DFT results

r²SCAN+rVV10 gives Mg3Be4Te7 (No. 5) a cell volume per atom of 26.7 A^3/atom.
DFT (r2SCAN) gives a (100)-oriented surface of YHf2Au7 (No. 59) a workfunction of 4.38 eV.
HSEsol predicts that Mg8Cd3InTe12 (No. 1) has a cell volume per atom of 33.7 A^3/atom.
DFT (r2SCAN) gives Pb2P2S6 (lead thiohypodiphosphate) (No. 14) a magnetic moment per atom of 0.00 μ_B/atom.
DFT (r2SCAN) predicts that Mn3Fe8Si5 (No. 221) has a formation enthalpy of -0.21 eV/atom.
DFT (r2SCAN) predicts that a (100)-oriented surface of La7YAl8O24 (No. 221) (remark: may be polar) has a specific surface energy of 2.35 J/m².
r²SCAN+rVV10 predicts that GaAlS3 (No. 159) has a magnetic moment per atom of 0.00 μ_B/atom.
hybrid DFT (HSE06) predicts that LiHoTe2 (No. 227) (remark: 4f levels left out) has a theoretical band gap of 1.52 eV.
DFT-PBEsol gives Sc3BiAs (No. 62) a direction-averaged CLTE (PBEsol, full QHA, T = 300 K) of 11.8 ×10⁻⁶ K⁻¹ and a degree of cancellation of the positive part of the thermal expansion by negative-γ phonon modes at 300 K with the PBEsol functional of 0.00 %.
r²SCAN+rVV10 gives Ta2NbTe2 (No. 139) a G of 33 GPa and an E of 85 GPa.
DFT (r2SCAN) predicts that ZrZnAl6 (No. 123) has a bulk modulus K of 98 GPa.
DFT (r2SCAN) predicts that Cs3Sc2AlF12 (No. 2) has a theoretical band gap of 6.71 eV.
hybrid DFT (HSE06) predicts that SiPN3 (No. 9) has a theoretical smallest direct gap of 5.84 eV.
r²SCAN+U gives Be2NiAl2GeO8 (No. 26) a theoretical density of 4.59 g/cm3 and a formation energy ΔEcp relative to the most competing phases of 19 meV atom⁻¹.
HSE06 with spin-orbit coupling where it matters, at 300 K predicts that orthorhombic calcium metatantalate (carriers: electrons) has an n-type DOS effective mass md* at the HSE06 level of 2.02 m_0.
HSE06 with spin-orbit coupling predicts that Cd3BeTe4 (No. 186) has a theoretical band gap of 1.76 eV.
r²SCAN+rVV10 predicts that SnGeO2F4 (No. 2) has a formation enthalpy of -2.33 eV/atom.
Experimentally, NbSbO4 (Pna21) has a volume of 13.47 Å³/atom (diffraction). DFT (r2SCAN) gives NbSbO4 (No. 15) a cell volume per atom of 13.2 A^3/atom.
Measurements on ZnO (P63mc) find a volume of 11.90 Å³/atom (293 K, diffraction). r²SCAN+rVV10 predicts that B3 zinc(II) oxide has a cell volume per atom of 11.7 A^3/atom.
r²SCAN+rVV10 predicts that Sn3O2Br2 (C2/m) has a magnetic moment per atom of 0.00 μ_B/atom.
r²SCAN+rVV10 predicts that Na2ZnH2Te (No. 62) has a G of 13 GPa and an E of 34 GPa.
r²SCAN+rVV10 predicts that Sr3Pt2Sb2HI (No. 160) has a theoretical density of 7.08 g/cm3, a formation energy ΔEcp relative to the most competing phases of 20 meV atom⁻¹, a cohesion energy of 4.21 eV/atom and a DOS(EF) of 0.32 per eV per atom.
the study of a defect (r²SCAN+rVV10, against HSE06's band edges) gives a Li-for-Mg substitution in Mg3RuI8 (No. 164) a mid-gap defect formation energy in the most favourable chemical-potential limit of -0.43 eV.
DFT (r2SCAN) predicts that Ti3BN (No. 11) has a cell volume per atom of 11.7 A^3/atom.
DFT (r2SCAN) predicts that Ba2PdSi (No. 11) has a cell volume per atom of 31.7 A^3/atom.
DFT (r2SCAN) predicts that Bi6CdO4(PO4)4 (No. 2) has a theoretical density of 7.20 g/cm3, a formation energy ΔEcp relative to the most competing phases of -25 meV atom⁻¹ and a cohesion energy of 4.69 eV/atom.
r²SCAN+rVV10 gives Cd19Te15Se4 (P3) a magnetic moment per atom of 0.00 μ_B/atom.
DFT (r2SCAN) gives In3Hf6N4 (No. 187) a magnetic moment per atom of 0.00 μ_B/atom.
DFT (r2SCAN) predicts that IrPtSn4 (No. 123) has a cell volume per atom of 22.0 A^3/atom.
hybrid DFT (HSE06) predicts that Cs4Ni2Te5S (No. 1) has a theoretical band gap of 1.56 eV.
hybrid DFT (HSE06) gives BaCa2Zn3Te2O12 (No. 142) a theoretical band gap of 3.95 eV.
DFT (r2SCAN) gives a (110)-oriented surface of NbCoCuIn (No. 216) a workfunction of 4.71 eV.